First-principles data

According to PBEsol+D3(BJ), CS2 (Pnma) (at 0.5 GPa) has a volume of 22.1 Å³/atom.
As measured, CaZrO3 (Pm-3m) has a volume of 12.99 Å³/atom (diffraction). According to PBEsol, calcium zirconium oxide (Cmcm) has a volume of 12.9 Å³/atom.
At the BLYP level, intermetallic LaPd2Ga (P63/mmc) shows a volume of 22.2 Å³/atom.
At the MACE-MPA-0 (machine-learned potential) level, Nb8CuNi3 (C2/m) shows a volume of 15.9 Å³/atom.
According to GFN1-xTB (tight binding), Ge5SiC4 (Imm2) has a volume of 14.6 Å³/atom.
According to PBEsol, GaAl7P2As6 (Pm) has a volume of 22.2 Å³/atom.
According to MACE-MPA-0 (machine-learned potential), tantalum niobium nitride (Ta3Nb5N8) (P-6m2) (P-6m2 order with 6% unlike pairs) has a volume of 10.9 Å³/atom.
At the WC level, AgLaCaSSe2 (Cmcm) shows a volume of 24.1 Å³/atom.